First-principles data

rSCAN gives C4 Hf2 Mo1 Nb1 (space group Cmm2) (constrained to the NbW2MoC4 lattice) a DOS within ~0.2 eV of E_F of 0.574 states/eV per atom. LDA gives Ga4P2AsSb (space group Pmm2) an average electron effective mass of 0.05 m_0. GGA-PBE gives Pb1 Se1 Te1 Zn1 (space group P3m1) a lowest zone-centre optic mode frequency (negative when imaginary) of 24.76 cm-1. GGA-PBEsol gives Ge2TeSe (space group R3m) an average electron effective mass of 0.33 m_0. PET-MAD-S 1.6 (machine-learned potential) predicts that Hf2Ti3Mo3N8 (space group Pm) has a ΔH_f of -1.35 eV/atom. GGA-PBE predicts that Cr3 Ga1 P1 (space group Pm-3m) has a DOS within ~0.2 eV of E_F of 0.664 states/eV per atom, a spin polarization near E_F of 20.37 % and a largest atomic spin magnetic moment of 2.310 μ_B. CHGNet 0.3.0 (machine-learned potential) predicts that face-centered cubic Ti has a Hill shear modulus of 6.05 GPa, a Young's modulus (Voigt–Reuss–Hill average) of 17.72 GPa, an elastic stiffness c11 of 87.81 GPa, an elastic stiffness c12 of 81.30 GPa, an elastic stiffness c44 of 9.15 GPa and a ν_VRH of 0.465. In the lab, Ti (P63/mmc) shows a shear modulus of 43.8 GPa (293 K) and a Poisson's ratio of 0.32 (298 K). In the lab, Ti (α (hcp), P63/mmc) shows a Young's modulus of 107 GPa (298 K). GGA-PBE predicts that ordered Cd0.2Zn0.8Se (space group I-4m2) ((001) biaxial strain, ε_∥ = +2.4%, ε_⊥ = 0) has an average nearest-neighbor distance of 2.549 Å, a minimum distance from Cd to its nearest neighbors of 2.696 Å and a longest Cd–neighbour distance in the first coordination sphere of 2.696 Å. CHGNet 0.3.0 (machine-learned potential) predicts that HfTaSi (space group Amm2) (+1.5% uniaxial strain along [010]) has a cell volume per atom of 17.5 Å³/atom. r²SCAN predicts that rubidium-intercalated graphite (RbC8) (-0.75% [010] uniaxial strain) has a strain energy of 1.402 meV per atom and an axial stress under uniaxial loading (tensile positive) of -4.518 GPa. PBE+U gives GdIr2P2 (space group P3221) a magnetic moment per atom of 1.45 Bohr magnetons per atom. GGA-PBEsol predicts that B2NP (space group P3m1) (+0.5% uniaxial strain along [1-100]) has a unit cell dimension a of 2.886 Å, a unit-cell edge length c of 4.851 Å, a calculated density of 3.170 g/cc, an average nearest-neighbor distance of 1.689 Å, a minimum distance from P to its nearest neighbors of 1.846 Å and a longest P–neighbour distance in the first coordination sphere of 1.973 Å. PET-MAD-S 1.6 (machine-learned potential) predicts that S2 Sn1 (space group Fd-3m) (-1% [110] uniaxial strain) has a cell volume per atom of 23.5 Å³/atom. WC predicts that a nanosheet of Al1 Cl1 O1 has an electron affinity of 1.77 eV. GGA-PBEsol gives CuCdZnO3 (space group P3m1) a cell volume per atom of 12.9 Å³/atom. rev-vdW-DF2 predicts that rhombohedral graphite (C) (space group R-3m) has a cell volume per atom of 8.7 Å³/atom. Experiment gives it a volume of 8.74 Å³/atom (diffraction). GGA-PBE gives a nanosheet of Re1 S4 W1 a DOS within ~0.2 eV of E_F of 0.540 states/eV per atom. MACE-MPA-0 (machine-learned potential) predicts that O6 Pb1 Sn2 Sr1 (space group I-42m) (-1% [001] uniaxial strain) has a strain energy of 0.853 meV per atom and an axial stress under uniaxial loading (tensile positive) of -1.992 GPa. GGA-PBE predicts that SrInBi (space group P63/mmc) (on the lattice of SrAgBi) has a DOS within ~0.2 eV of E_F of 0.582 states/eV per atom. PET-OMat-S (machine-learned potential) predicts that ordered W0.5Mo0.5O3 (space group P4/mmm) has an elastic stiffness c44 of 67.51 GPa, a ν_VRH of 0.252, a polycrystalline P-wave velocity of 8.171 km s⁻¹, a v_t (polycrystal) of 4.703 km s⁻¹ and a Θ_D (elastic) of 643.3 K. GGA-PBEsol gives Ge7Si5 (space group Cm) (-2.4% biaxial strain in the (001) plane) a unit cell dimension a of 12.76 Å, a lattice constant b of 3.856 Å, a unit-cell edge length c of 11.28 Å, a calculated density of 4.279 g/cc, an average nearest-neighbor distance of 2.361 Å and a minimum distance from Ge to its nearest neighbors of 2.367 Å. LDA gives ordered Sn0.5Ge0.25Si0.25 (space group Pmm2) (ε_biax = +1% in the (001) plane) a lowest zone-centre optic mode frequency (negative when imaginary) of 51.40 cm-1. GFN1-xTB (tight binding) gives C2 Ge2 Pb1 Si3 (space group Cm) ((001) biaxial strain, ε_∥ = +1%, ε_⊥ = 0) a DOS within ~0.2 eV of E_F of 0.192 states/eV per atom. GGA-PBE predicts that Fe4 Ni1 (space group C2/m) has a ΔH_f of 0.07 eV/atom. GGA-PBE gives O4 Ti1 V1 (space group I-4m2) (uniaxial [001] strain of +1%, laterally clamped) a DOS within ~0.2 eV of E_F of 0.556 states/eV per atom, a spin polarization near E_F of 96.37 %, a largest atomic spin magnetic moment of 0.801 μ_B, a strain energy of 0.580 meV per atom and an axial stress under uniaxial loading (tensile positive) of 1.675 GPa. PET-OMAD-S (machine-learned potential) predicts that N2 Si1 Zn1 (space group R3m) (ε_biax = -0.8% in the (0001) plane) has a cell volume per atom of 10.3 Å³/atom. WC predicts that spinel CuCr2Se4 has a magnetic moment per atom of 0.74 Bohr magnetons per atom. Measurements on it find a net moment of 0.719 μB/atom (give or take 0.13, at 4.2 K, by magnetisation measurement). Stillinger-Weber (force field) gives Cd1 S1 (space group P63mc) (constrained to the CdSe lattice) (remark: without LO-TO splitting) a highest optical phonon frequency at Γ of 349 cm-1. Measurements on Cd1 S1 (F-43m) find a highest zone-centre phonon of 246 cm⁻¹ (film, 4.1 nm, 100 K, in situ resonant Raman). r²SCAN predicts that ZrFe6Ge6 (space group P6/mmm) (-1.2% biaxial strain in the (11-20) plane) has a unit cell dimension a of 5.026 Å, a unit-cell edge length c of 8.063 Å, a calculated density of 8.043 g/cc, an average nearest-neighbor distance of 2.512 Å, a minimum distance from Ge to its nearest neighbors of 2.479 Å and a longest Ge–neighbour distance in the first coordination sphere of 2.767 Å. In the lab, unstrained ZrFe6Ge6 (P6/mmm) shows a = 5.041, c = 8.027 Å (diffraction). PBE0@PBE predicts that C4 Pd1 Pt1 Rb4 (space group P-3m1) (ε_biax = -1.5% in the (0001) plane) has a calculated electronic band gap of 3.10 eV. PET-OMat-S (machine-learned potential) gives Co1 Pd3 Pt4 Si8 (space group Pm) a lowest zone-centre optic mode frequency (negative when imaginary) of 30.67 cm-1. HSEsol gives ordered PbS0.2Te0.8 (space group I4/mmm) (under 1.5 GPa pressure) a calculated minimum vertical band gap of 0.532 eV.